{"formula": "Li2CuAsS4", "sg": "Pc", "xc": "r2SCAN", "crystallographic density D_x [g cm⁻³]": 2.969, "average distance from each atom to its closest neighbor [Å]": 2.256, "lattice parameter along the a axis [Å]": 6.219, "cell length b [Å]": 6.498, "lattice parameter c [Å]": 9.941, "interaxial angle β in the conventional cell [°]": 128.6}
{"formula": "MgSn3S4", "sg": "R-3m", "xc": "r2SCAN", "crystallographic density D_x [g cm⁻³]": 4.600, "average distance from each atom to its closest neighbor [Å]": 2.811, "lattice parameter along the a axis [Å]": 3.999, "lattice parameter c [Å]": 39.77, "average distance from the Sn site to its 6 nearest neighbors [Å]": 2.896}
{"formula": "CaPbC2O6", "sg": "R-3", "xc": "LDA", "optical transition energy (median) [eV]": 7.545}
{"formula": "Cd4MgS4Te", "sg": "Imm2", "xc": "TASK", "remark": "doubtful", "harmonic mean of the directional hole effective masses [m_e]": 0.595}
{"formula": "ZrTaGaC", "sg": "P-3m1", "xc": "PBEsol", "N(E) within ~0.2 eV of E_F [states/eV per atom]": 0.287}
{"formula": "SmAuO3", "sg": "Pm-3m", "xc": "PBEsol+SOC", "net magnetic moment μ [μB per atom]": 1.09}
{"formula": "Be6CdHgTe8", "sg": "F-43m", "xc": "MACE-MPA-0 (machine-learned potential)", "polycrystalline longitudinal sound velocity [km/s]": 4.292, "polycrystalline transverse sound velocity [km/s]": 2.353, "elastic Debye temperature θ_D [K]": 263.6}
{"formula": "Au2HgGeS4", "sg": "Pmn21", "xc": "WC", "remark": "doubtful", "harmonic mean of the directional hole effective masses [m_e]": 0.800}
{"formula": "MgCdZnSe3", "sg": "P63mc", "xc": "HSE06", "calculated direct band gap [eV]": 2.104, "harmonic mean of the directional hole effective masses [m_e]": 0.525}
{"formula": "AgFe2SbTe4", "sg": "I-42m", "xc": "r2SCAN", "remark": "not the ground state", "crystallographic density D_x [g cm⁻³]": 5.651, "average distance from each atom to its closest neighbor [Å]": 2.677, "lattice parameter along the a axis [Å]": 6.321}
{"formula": "MnTaMoIr", "sg": "F-43m", "xc": "r2SCAN", "remark": "doubtful", "volume [A^3/atom]": 15.3}
{"formula": "ZnSnS3", "sg": "R-3", "xc": "LDA", "harmonic mean of the directional hole effective masses [m_e]": 0.505}
{"formula": "Cs2Ag3I2Br3", "sg": "C2/m", "xc": "MVS", "remark": "doubtful", "harmonic mean of the directional hole effective masses [m_e]": 4.668}
{"formula": "CuGaTi2O6", "sg": "R3", "xc": "PBEsol", "lattice parameter along the a axis [Å]": 5.050, "lattice parameter c [Å]": 13.67, "crystallographic density D_x [g cm⁻³]": 5.364, "average distance from each atom to its closest neighbor [Å]": 1.905, "shortest Ti–neighbor distance in the first coordination shell [Å]": 1.887, "longest Ti bond length in the first coordination shell [Å]": 2.090}
{"formula": "Ta2HfGe3C6", "sg": "P3m1", "xc": "LDA", "remark": "doubtful: it includes the strain energy of another functional's geometry", "heat of formation [eV atom⁻¹]": 0.31}
{"formula": "C8H18N2O4", "sg": "C2/m", "case": "6 GPa", "xc": "PET-OMat-S+D3(BJ) (machine-learned potential)", "remark": "without LO-TO splitting", "highest phonon wavenumber at q = 0 (without LO–TO splitting) [cm^-1]": 3118}
{"formula": "germanium disulfide (GeS2)", "sg": "P3121", "xc": "r²SCAN-L", "calculated E_gap [eV]": 2.08, "observed": "GeS2 (phase not stated): band gap 3.4 eV"}
{"formula": "Mg3S2Se", "sg": "Cc", "xc": "TM", "calculated E_gap [eV]": 3.32}
{"formula": "Cd6SeTe5", "sg": "P3m1", "xc": "r²SCAN50", "calculated direct band gap [eV]": 3.533}
{"formula": "Bi2S3O10", "sg": "C2/c", "xc": "PBEsol", "remark": "doubtful", "harmonic mean of the directional hole effective masses [m_e]": 4.148}
{"formula": "TiFe2In", "sg": "P4/mmm", "xc": "PBEsol+DMFT", "largest lasting magnetic moment of any d shell in the paramagnetic regime [μB]": 1.151, "largest equal-time local magnetic moment of any d shell [μB]": 2.061, "effective mass enhancement": 2.652}
{"formula": "Hg2SnSiP4", "sg": "Fmm2", "xc": "CAM-B3LYP", "remark": "doubtful: it includes the strain energy of another functional's geometry", "energy relative to the I-4 ordering [meV/atom]": 51.96}
{"formula": "WMoSSe2Te", "sg": "P3m1", "xc": "rev-vdW-DF2", "volume [A^3/atom]": 21.0}
{"formula": "ZrPt3Ge2Si2", "sg": "Pm", "xc": "r2SCAN", "crystallographic density D_x [g cm⁻³]": 10.82, "average distance from each atom to its closest neighbor [Å]": 2.437, "lattice parameter along the a axis [Å]": 4.812, "cell length b [Å]": 3.853, "lattice parameter c [Å]": 7.277, "interaxial angle β in the conventional cell [°]": 93.20}
{"formula": "Ta3B4", "sg": "Immm", "case": "biaxial ε_∥ = +2.4%, (001) plane", "xc": "r2SCAN", "lattice parameter along the a axis [Å]": 3.212, "cell length b [Å]": 3.368, "lattice parameter c [Å]": 13.85, "crystallographic density D_x [g cm⁻³]": 12.99, "average distance from each atom to its closest neighbor [Å]": 2.077, "shortest Ta–neighbor distance in the first coordination shell [Å]": 2.373, "observed": "Ta3B4 (Immm): a = 3.133 Å (on the paper's own axes); unstrained Ta3B4 (δ, orthorhombic, Immm): density 13.6 g/cm³ (theoretical density)"}
{"formula": "Ag2Al5", "sg": "C2/m", "xc": "PBEsol", "average distance from the Al site to its 12 nearest neighbors [Å]": 2.846}
{"formula": "NiAgCu2", "sg": "P2/m", "case": "biaxial ε_∥ = -1%, (100) plane", "xc": "HSE06", "N(E) within ~0.2 eV of E_F [states/eV per atom]": 0.286, "mean Fermi speed [10⁵ m/s]": 9.051}
{"formula": "TiNbMo5", "sg": "Fmm2", "xc": "MACE-MPA-0 (machine-learned potential)", "arithmetic mean of the Voigt and Reuss shear moduli [GPa]": 83.27, "E_Hill [GPa]": 225.0, "VRH Poisson's ratio": 0.351, "polycrystalline longitudinal sound velocity [km/s]": 6.297, "polycrystalline transverse sound velocity [km/s]": 3.019, "elastic Debye temperature θ_D [K]": 400.1}
{"formula": "ReSeTe", "sg": "P63mc", "xc": "rev-vdW-DF2", "remark": "doubtful: it relaxed to a cell whose proportions differ from the given one's by over 8%", "N(E) within ~0.2 eV of E_F [states/eV per atom]": 0.971}
{"formula": "Ni3CuAl2", "sg": "P3m1", "case": "biaxial ε_∥ = -1.2%, (11-20) plane", "xc": "EAM (force field)", "remark": "doubtful: it relaxed to a cell whose proportions differ from the given one's by over 8%", "E(ε) − E(0) [meV/atom]": 1.476, "mean in-plane stress (negative in compression) [GPa]": -1.544}
{"formula": "VMo2S4", "sg": "C2/m", "xc": "r2SCAN", "N(E) within ~0.2 eV of E_F [states/eV per atom]": 0.346, "spin polarization near E_F [%]": 27.69, "maximum local spin moment [μB]": 2.238}
{"formula": "KCaClBr2", "sg": "Cmcm", "xc": "PBEsol", "calculated E_gap [eV]": 4.53}